With HISS, we obtain for CsNaTe [P4/nmm] a calculated bandgap energy of 3.12 eV.
With rVV10, we obtain for the point defect V_Se[0] (next to 2 Al and 1 P) in AlPSe3 [C2/m] (30-atom cell) (remark: doubtful: the moment doesn't fit the electron count, so bands are partly filled on this k-mesh) a total magnetization of the cell of 1 μ_B and a maximum local spin moment of 0.349 μ_B.
With TPSS, we obtain for Ca4IrRh2PtSi4 [Pm] (remark: doubtful: it includes the strain energy of another functional's geometry) a formation energy of -0.81 eV per atom.
Calculations on the (11-20) facet of TaMo2C [P6_3/mmc] (6.0 Å film) with HSE03 (remark: doubtful: it includes the strain energy of another functional's geometry) yield a surface formation energy of 2.98 J/m².
With r²SCAN+D3(BJ)-ATM, we obtain for the point defect V_P[0] (site 4 of 4) in InAl2P3 [R3] (48-atom cell, from the pure elements) a formation energy E_f of 4.30 eV.
Calculations on the (100) facet of TiNbSi4 [C2/m] (6.8 Å film) with PET-OMAD-S (machine-learned potential) yield a surface formation energy of 1.49 J/m².
Calculations on the (11-20) facet of FrZnAs [P-6m2] (6.4 Å film) with r²SCAN yield an ionization potential (IP) of 3.45 eV.
Calculations on Cd8S6TeSe [Pm] with r²SCAN yield an E_onset (α = 10 μm⁻¹) of 2.931 eV, a power reflection coefficient at 589 nm of 20.40 %, a refractive index at a wavelength of 589 nm of 2.626, an extinction coefficient at 589 nm of 0.220, a refractive index at a wavelength of 193 nm of 1.944 and an extinction coefficient at 193 nm of 1.811.
With GGA-PBEsol, we obtain for Co10NiPtAl4 [Imm2] a magnetic moment per atom of 0.80 Bohr magnetons per atom.
With GGA-PBEsol, we obtain for the (10-10) surface of TiVInC [P63mc] (13.2 Å film) a surface formation energy of 2.63 J/m².
Calculations on Hf4Zr2C3O2 [C2] with HSE yield a calculated bandgap energy of 0.00 eV.
With r²SCAN+D3(BJ), we obtain for the point defect In_Sn in HfTaSn2S8 [C2/m] (1 in 4) an electronic DOS in a window of about ±0.4 eV centered on the Fermi energy of 0.317 states/eV per atom.
With r²SCAN+D4+SOC, we obtain for a neutral H interstitial in Au8Ag3In2 [Cmmm] (26-atom cell) an electronic DOS in a window of about ±0.4 eV centered on the Fermi energy of 0.289 states/eV per atom.
Calculations on Ta substituting for Ca (next to 3 Ga, 7 In and 3 Pt) in Ca2Pt2In3Ga [Cm] (1 in 8) with r²SCAN yield a substitution energy E_sub of 3.04 eV.
With HSE, we obtain for Al substituting for In (12-fold site) in BaPt4In6 [P-6m2] (1 in 18) a substitution energy E_sub of -0.21 eV.
With r²SCAN, we obtain for a thin film exposing the (110) face of RuPtNi2Al2 (about 8 Å thick, with Ge for the outermost Al) an electronic DOS in a window of about ±0.2 eV centered on the Fermi energy of 0.882 states/eV per atom.
Calculations on Ca3Mg2In3 [Immm] with r²SCAN+D3(BJ)-ATM yield an electronic DOS in a window of about ±0.2 eV centered on the Fermi energy of 0.375 states/eV per atom.
With GGA-PBEsol, we obtain for the point defect Al_Pt in fluorite-type PtIn2 (1 in 8) an electronic DOS in a window of about ±0.4 eV centered on the Fermi energy of 0.377 states/eV per atom.
Calculations on the (010) facet of Sc5HfZn6 [Cmmm] (7.0 Å film) with HSE yield an electron work function of 3.95 eV.
Calculations on the point defect V_Ti[0] (next to 6 C) in Ti4C3O [R-3m] (32-atom cell) with r²SCAN yield an electronic DOS in a window of about ±0.4 eV centered on the Fermi energy of 0.199 states/eV per atom.
With LDA, we obtain for a neutral Se vacancy in Sc4As3Se [Cmmm] (32-atom cell) an electronic DOS in a window of about ±0.4 eV centered on the Fermi energy of 0.334 states/eV per atom.
With r²SCAN, we obtain for a nanosheet of TaGaOCl4 [C2] (1 layer) a harmonic average of the effective mass of holes over crystal directions of 0.704 m0.
Calculations on Ba2HgSb2 [Cmc2_1] with GGA-PBEsol yield a volume of 36.4 Å^3/atom.
Calculations on Pt2NiCu3 [C2/m] with EAM (force field) yield a minimum optical phonon frequency ω_min at the Γ point (imaginary modes negative) of 80.55 cm-1.
Calculations on H2Cd2O3 [P-3m1] with GW (G₀W₀@PBE) yield a calculated direct gap Eg,dir of 1.777 eV.
With rigid-ion Morse (force field), we obtain for tetragonal rutile SnO2 a volume of 12.0 Å^3/atom. Experimentally, it has a volume of 11.91 Å³/atom (diffraction).
Calculations on the point defect Bi_Mo in MoN [P3m1] (1 in 18) with GAM yield an electronic DOS in a window of about ±0.4 eV centered on the Fermi energy of 0.570 states/eV per atom.
Calculations on a (110) film of FeP4 (about 9 Å thick) with HSE12 yield a calculated direct gap Eg,dir of 2.179 eV.
With DD-r²SCANH, we obtain for LiScTl2F6 [Fm-3m] a calculated widest band gap in the vicinity of the Fermi level of 7.168 eV and a calculated highest occupied to lowest unoccupied eigenvalue gap of 7.168 eV.
With HSE, we obtain for the point defect V_Ga[0] (14-fold site) in Lu5Ga3O [Fmmm] (36-atom cell, from the pure elements) (remark: doubtful: it includes the strain energy of another functional's geometry) a formation energy E_f of 3.77 eV.
With GGA-PBEsol, we obtain for La3ZnN [R-3c] an electronic DOS in a window of about ±0.4 eV centered on the Fermi energy of 0.730 states/eV per atom.
Calculations on the (11-20) facet of Ti2VMoC4 [R3m] (6.0 Å film) with r²SCAN yield a surface formation energy of 3.18 J/m².